Crystal  Symmetry  lab value  Method  Result
DyMnFe(013) slab  Imma, no. 74  -  r2SCAN  surface formation energy 1.43 J m⁻²
ordered InAs0.75P0.25  P-43m, no. 215  -  HSE06  calculated electronic band gap 0.66 eV
AgTe2  Pa-3, no. 205  -  r²SCAN+rVV10  shear modulus G 17 GPa; E 47 GPa
TiTeS  P21/m  -  r²SCAN+D4  bulk modulus B0 26 GPa
AsPO5  P212121, no. 19  volume 11.14 Å³/atom (diffraction)  r2SCAN  atomic volume 11.3 Å^3/atom
Mg2Si5N8  Cc, no. 9  -  HSE06  a-axis lattice thermal conductivity at 300 K (BTE, HSE06) 11.53 W/(m K); lattice contribution to the thermal conductivity along b at 300 K (Boltzmann transport, HSE06 hybrid functional) 7.84 W/(m K); lattice thermal cond. κ_latt ∥ c (T = 300 K, HSE06, Boltzmann eq.) 13.57 W/(m K); cutoff MFP giving half of the total lattice thermal conductivity at 300 K by the BTE with the HSE06 hybrid functional 210.2 nm; isotopically pure mean κL at 300 K (HSE06, BTE) 10.74 W/(m K); four-phonon scattering fraction for heat-carrying phonons at 300 K (BTE, HSE06) 8.0 %
BaAl2O(BO3)2  R32, no. 155  -  r²SCAN, harmonic  softest optical mode frequency at the Γ point (r2SCAN, negative for an unstable mode) 41 cm⁻¹; highest Γ-point phonon frequency without LO-TO splitting (r2SCAN) 1294 cm⁻¹; softest cell-doubling zone-boundary phonon in r2SCAN (imaginary frequencies given as negative) 16 cm⁻¹; largest imaginary phonon frequency (r2SCAN, given as negative, 0 if none) 0 cm⁻¹; ω_max (r2SCAN) 1407 cm⁻¹; average phonon frequency (r2SCAN) 531 cm⁻¹
TaI2Cl2  Immm, no. 71  -  HSE06+D3  magnetic moment 0.00 μB/atom
Sr2GaSbO6  R-3, no. 148  -  HSE06  calculated smallest direct gap 3.30 eV
rock-salt lanthanum monoselenide  -  -  r2SCAN  clean-limit London penetration depth (r2SCAN, with any spin-orbit correction) 44 nm; intrinsic coherence length ξ0 1144 nm; electron–phonon coupling constant times mean square phonon energy (r2SCAN, including any spin–orbit correction) 77 meV²; Allen-Dynes logarithmic average frequency ωln (r2SCAN, any SOC correction included) 11.3 meV
Cu2ZnGeTeS3  P1, no. 1  -  r2SCAN  theoretical density 4.95 g/cc; decomposition energy (negative if stable) 49 meV/atom; cohesive energy 3.48 eV atom⁻¹
NaAgGa2O4  P-3m1, no. 164  -  r²SCANh  calculated smallest direct gap 3.90 eV; theoretical density 6.31 g/cc; decomposition energy (negative if stable) 8 meV/atom